Q: What does r²SCAN give for Ni1 P3 Si4 in R3m, rhombohedral?
A: The compression modulus is 107 GPa.

Measurements on Nb3Ga (Pm-3n) find a bulk modulus of 198 GPa (powder).
Task: estimate the GGA-PBEsol result for A15 Nb3Ga.
Answer: compression modulus 180 GPa

Q: What does r2SCAN+rVV10 give for Ge1 Mg3 Te1 in R3m, rhombohedral?
A: The compression modulus is 43 GPa.

Task: estimate the r²SCAN result for TiMoC2 in P21/c.
Answer: compression modulus 292 GPa

Q: What does r2SCAN+rVV10 give for LiVWS4 in Pmma?
A: The compression modulus is 72 GPa.

Q: What does r2SCAN+U give for Tl2RuO4 in Pnma?
A: The compression modulus is 24 GPa.

Q: What does r2SCAN+rVV10 give for Sr3NdGe4O12 in Im-3m?
A: The compression modulus is 193 GPa.

Task: estimate the r2SCAN+rVV10 result for Ge4O3F9 in R3.
Answer: compression modulus 54 GPa

Task: estimate the GGA-PBEsol result for Cs3 Cu5 O4 in C2/m, monoclinic.
Answer: compression modulus 22 GPa

Q: What does r2SCAN+rVV10 give for Se5 Si1 Te1 W2 in P2, monoclinic?
A: The compression modulus is 25 GPa.

Q: What does r²SCAN give for silver metasilicate (Ag2SiO3) in P212121, orthorhombic?
A: The compression modulus is 78 GPa.

Q: What does r²SCAN give for Sr6YGa(BO3)6 in R-3?
A: The compression modulus is 91 GPa.

Task: estimate the r2SCAN+rVV10 result for Cs1 In1 Te2 in C2/c, monoclinic.
Answer: compression modulus 19 GPa

When AlBO3 (R-3c) is measured, the bulk modulus is 207.2 GPa (synchrotron powder XRD in a diamond anvil cell at room temperature).
Q: What does r²SCAN give for aluminium orthoborate (AlBO3) in C2/c, monoclinic?
A: The compression modulus is 266 GPa.

Q: What does r2SCAN+U give for Al19 Cr1 O30 in P1, triclinic?
A: The compression modulus is 255 GPa.

Q: What does r²SCAN give for Bi13 O20 in I23, cubic?
A: The compression modulus is 57 GPa.